DFT results

When Mg2 Si1 Te4 (I-42m, #121) is calculated with GGA-PBEsol, the G_H is 8.54 GPa, the Young's modulus E in the Hill approximation is 22.78 GPa, the stiffness matrix element C11 is 36.99 GPa, the stiffness matrix element C12 is 13.19 GPa, the stiffness matrix element C13 is 20.58 GPa and the stiffness matrix element C33 is 24.19 GPa.
We ran MACE-MPA-0 (machine-learned potential) on Cu1 In2 O4 (I4/mmm, #139) and found that its volume is 12.0 Å^3/atom.
We ran HSE on O3 Pb1 Ti1 (P21/m, #11) (-1.5% biaxial strain in the (100) plane) and found that its calculated E_g^dir is 4.156 eV, its E(ε) − E(0) is 2.035 meV atom⁻¹ and its avg. in-plane stress (+ = tension) is -1.322 GPa.
When CdZn4S2Te3 (R3m) (+0.8% biaxial strain in the (10-10) plane) is calculated with HSE, the strain perpendicular to the (10-10) plane is -0.642 %.
We ran MACE-MPA-0 (machine-learned potential) on Cs1 Na2 Nb1 O4 (I-42m, #121) and found that its bulk modulus is 35 GPa.
Experimentally, Sn (Fd-3m) has a band gap of 0 eV (at an unstated temperature). When diamond cubic Sn is calculated with HSE, the calculated band gap E_g is 0.00 eV.
When D03 Fe3Al is calculated with HSE, the lowest zone-centre optic mode frequency (negative when imaginary) is 175.1 cm-1.
We ran PBEsol+DMFT on Ag1 Rh1 S2 (P3m1, #156) and found that its long-time d-shell moment in the paramagnet (maximum over sites) is 0.016 Bohr magnetons and its highest instantaneous on-site magnetic moment of the d electrons is 1.164 Bohr magnetons.